ZrIn3 (space group Fmmm) was studied in hybrid DFT (HSE06), where its calculated energy gap equals 0.00 eV.
ordered Mg0.75Hg0.25Te (space group P-43m, No. 215) was studied in DFT (PBEsol), where its calculated energy gap equals 1.13 eV.
Within evGW@r2SCAN, AlAs3GaIn (space group Cc, No. 9) is found to have a calculated energy gap of 1.60 eV.
Within hybrid DFT (HSE06), Sn3CdZn2O6 (space group P3m1) is found to have a calculated energy gap of 0.00 eV.
In experiments on AgBiOSe (P4/nmm), the band gap is 0.95 eV (powder, diffuse reflectance). AgBiOSe (space group P4/nmm, No. 129) was studied in DFT (PBEsol), where its calculated energy gap equals 0.33 eV.
Measurements on unstrained CeO2 (fluorite, Fm-3m) find a band gap of 3.2 eV (single crystal, UV-visible absorption). Within r2SCAN0+SOC, ceria (CeO2) (space group Fm-3m, No. 225) ((110) plane strained biaxially by -3%) is found to have a calculated energy gap of 4.56 eV.
Within r2SCAN+D3(BJ)-ATM, MgZn4HgO6 (space group C2) is found to have a calculated energy gap of 0.74 eV.
GaAlNP (space group R3m) (at 2 GPa) was studied in DFT (PBEsol), where its calculated energy gap equals 0.00 eV.
Measurements on unstrained ZnO (P63mc) find a band gap of 3.44 eV. wurtzite zinc oxide ([1-100], [11-20] shear strain component = +5.4%) was studied in DFT-LDA, where its calculated energy gap equals 0.66 eV.
Within M05-2X, Na4BrCl3 (space group Amm2) is found to have a calculated energy gap of 8.10 eV.
Cd3Hg3S4Se2 (space group Cm, No. 8) was studied in hybrid DFT (HSE06), where its calculated energy gap equals 1.06 eV.
Within hybrid DFT (HSE06), Mg3O8Ta2 (space group R-3m, No. 166) is found to have a calculated energy gap of 6.03 eV.
magnesium metavanadate (MgV2O6) (space group C2/m, No. 12) was studied in ωB97X, where its calculated energy gap equals 9.46 eV.
Within hybrid DFT (HSE06), CaBiSbTiO6 (space group R3) is found to have a calculated energy gap of 3.79 eV.
Within GW (G₀W₀@r2SCAN), F6InSb (space group R-3, No. 148) is found to have a calculated energy gap of 5.60 eV.
Cd2SSe2TeZn2 (space group Cm, No. 8) was studied in hybrid DFT (HSE06), where its calculated energy gap equals 1.39 eV.